As measured, YN (Fm-3m) has a band gap of 1.5 eV.
Task: estimate the SCAN result for rock-salt yttrium(III) nitride (Fm-3m).
Answer: calculated band gap 0.54 eV

Task: estimate the RPBE result for ZrMoS4 (P-6m2) (remark: doubtful).
Answer: density of states within about 0.2 eV of the Fermi level 0.169 states/eV per atom

Q: What does HSE06@PBE give for Sn8S2Se3Te3 (Pmm2) (remark: doubtful: the gap is so narrow that the bands may be crossed or inverted)?
A: The calculated band gap is 0.07 eV.

Task: estimate the PBE0@PBE result for W3MoO12 (Pmm2).
Answer: calculated smallest direct gap 2.612 eV

Q: What does MS2 give for Nb2TaCN2 (I4mm) (remark: doubtful: it includes the strain energy of another functional's geometry)?
A: The formation energy is -0.88 eV per atom.

Q: What does LDA give for Pb3ZnS2Se2 (P3m1)?
A: The electron effective mass is 0.47 electron masses.

Q: What does LDA give for Al2NP (P3m1) (under biaxial strain of -2% in the (0001) plane)?
A: The energy relative to the unstrained cell is 8.688 meV/atom and the mean in-plane stress, positive in tension is -4.753 GPa.

Q: What does PET-OMat-S (machine-learned potential) give for RuCoNi2Si8 (Cmmm) (+2.25% biaxial (001) strain at constant perpendicular cell length)?
A: The energy relative to the unstrained cell is 13.99 meV/atom and the mean in-plane stress, positive in tension is 6.841 GPa.

Task: estimate the B3LYP result for SnTiS2Se2 (P3m1) (under biaxial strain of +1% in the (0001) plane) (remark: doubtful: the step to a band edge, which was taken from another method's bands, may not hold here).
Answer: calculated band gap 1.36 eV

Q: What does MACE-MPA-0 (machine-learned potential) give for Ag2TaNbO6 (R3) (+1% biaxial strain in the (0001) plane)?
A: The energy relative to the unstrained cell is 1.729 meV/atom and the mean in-plane stress, positive in tension is 2.154 GPa.

Q: What does GGA-PBEsol give for Au2CuIn (Pmmm)?
A: The volume is 16.5 Å³ per atom.

Task: estimate the HSE result for a two-dimensional (2D) nanosheet of ordered W0.5Mo0.5S2 (in-plane strain: +2%, biaxial).
Answer: ionization energy 6.23 eV

Q: What does PET-OMat-S (machine-learned potential) give for Al3Sb2P (I-4m2)?
A: The elastic constant C44 is 40.90 GPa.

Q: What does revPBE give for MgZnSi2O6 (R3) (remark: doubtful)?
A: The hole mass (harmonic mean over directions) is 2.774 m_e.

Q: What does HSE06@PBE give for a sheet of CaPb3I8?
A: The calculated band gap is 3.42 eV.

Task: estimate the GGA-PBE result for CoAg (P4/nmm).
Answer: Drude plasma energy (in the basal plane) 6.529 eV, Drude plasma energy (along c) 5.319 eV, resistivity times mean free path, ρλ (mean over directions) 8.465 10⁻¹⁶ Ω m², resistivity times mean free path, ρλ (in the basal plane) 7.010 10⁻¹⁶ Ω m², resistivity times mean free path, ρλ (along c) 14.47 10⁻¹⁶ Ω m² and Poisson's ratio (Hill average) 0.336

Task: estimate the PET-OMat-S+D3(BJ) (machine-learned potential) result for ordered In0.5Ga0.5S (P-3m1).
Answer: bulk modulus 33 GPa

Q: What does TASK give for ordered Sc0.5Ga0.5N (Fd-3m)?
A: The calculated band gap is 2.17 eV.

Task: estimate the GGA-PBEsol result for defect chalcopyrite zinc gallium sulfide (I-4).
Answer: hole mass (harmonic mean over directions) 0.435 m_e

In experiments on unstrained LiCoF4 (P21/c), the ordered moment is 3.62 μB (for Co, 2 K, neutron powder diffraction).
Task: estimate the GGA-PBE result for LiCoF4 (P21/c) (uniaxially strained by +2% along [010]).
Answer: largest spin moment on one atom 3.019 μB, energy relative to the unstrained cell 0.448 meV/atom and uniaxial stress, positive in tension 0.951 GPa

Task: estimate the GGA-PBEsol result for PbSiGe2 (P2) (constrained to the SnSiGe2 lattice).
Answer: calculated band gap 0.00 eV

Task: estimate the MACE-MPA-0 (machine-learned potential) result for Na2SrGeS4 (I-42m) (uniaxially strained by +3% along [001]).
Answer: energy relative to the unstrained cell 3.069 meV/atom and uniaxial stress, positive in tension 1.284 GPa

Q: What does GGA-PBEsol give for aluminium trifluoride (Pm-3m) (under biaxial strain of -3% in the (001) plane)?
A: The energy relative to the unstrained cell is 26.75 meV/atom and the mean in-plane stress, positive in tension is -12.15 GPa.

Q: What does GGA-PBE give for HfMg (P-6m2)?
A: The formation energy is 0.15 eV per atom.

Q: What does optB86b-vdW give for ordered In0.75Al0.25N (Pm)?
A: The hole mass (harmonic mean over directions) is 0.182 m_e.

Task: estimate the HSE result for Ti3GeO8 (P2/m).
Answer: calculated smallest direct gap 3.142 eV

Experimentally, unstrained AgInS2 (I-42d) has a volume of 24.16 Å³/atom (diffraction).
Task: estimate the r²SCAN result for tetragonal silver indium disulfide (under biaxial strain of -1% in the (110) plane).
Answer: volume 24.4 Å³ per atom

Experimentally, unstrained CuCl (F-43m) has a highest zone-centre phonon of 173 cm⁻¹ (single crystal, 80 K, Raman).
Q: What does GGA-PBE give for zinc-blende CuCl (F-43m) (+4.5% uniaxial strain along [110]) (remark: without LO-TO splitting)?
A: The highest zone-center phonon is 135 cm⁻¹.

Q: What does LDA give for ordered SnS1.25Se0.75 (R3m)?
A: The volume is 23.7 Å³ per atom.

Measurements on unstrained TiS (P63/mmc) find a volume of 15.18 Å³/atom (diffraction).
Q: What does GGA-PBEsol give for TiS (P63/mmc) (+0.8% uniaxial strain along [0001])?
A: The volume is 14.3 Å³ per atom.

Task: estimate the r²SCAN result for Rb2KAsF6 (Fm-3m).
Answer: volume 18.7 Å³ per atom

Measurements on unstrained AlAs (F-43m) find a band gap of 2.17 eV (indirect, approximate).
Q: What does HSE06@PBE give for aluminium arsenide (F-43m) (constrained to the AlP lattice)?
A: The calculated band gap is 1.91 eV.